Calculated properties

With r²SCAN, we obtain for Ca3Fe2PbO9 (P-3m1) (on the lattice of Ba3Fe2PbO9) a net magnetic moment of 0.53 μB per atom. Calculations on hexagonal Ru<sub>9</sub>Co (#187) with r²SCAN yield a net magnetic moment of 0.18 μB per atom. Calculations on B20 MnSi (P213) (-0.5% biaxial strain in the (110) plane) with r²SCAN yield a net magnetic moment of 0.98 μB per atom. Experiment gives unstrained MnSi (cubic B20, P213) a saturation moment per atom of 0.2 μB (single crystal, SQUID magnetometry). Calculations on monoclinic Cs<sub>2</sub>CaMn<sub>2</sub>Te<sub>4</sub> (#12) (on the lattice of Cs2CaCd2Te4) with PBEsol yield a net magnetic moment of 1.11 μB per atom. With AM05, we obtain for TiCrPd4 (C2/m) (remark: not the ground state) a net magnetic moment of 0.41 μB per atom. With r²SCAN, we obtain for tetragonal TiV<sub>3</sub>Mo<sub>8</sub> (#115) a net magnetic moment of 0.21 μB per atom. Calculations on KFeO6I (P312) (at 5 GPa) with PBEsol yield a net magnetic moment of 0.22 μB per atom. Calculations on cubic Gd<sub>3</sub>InO (#221) with r²SCAN yield a net magnetic moment of 4.50 μB per atom.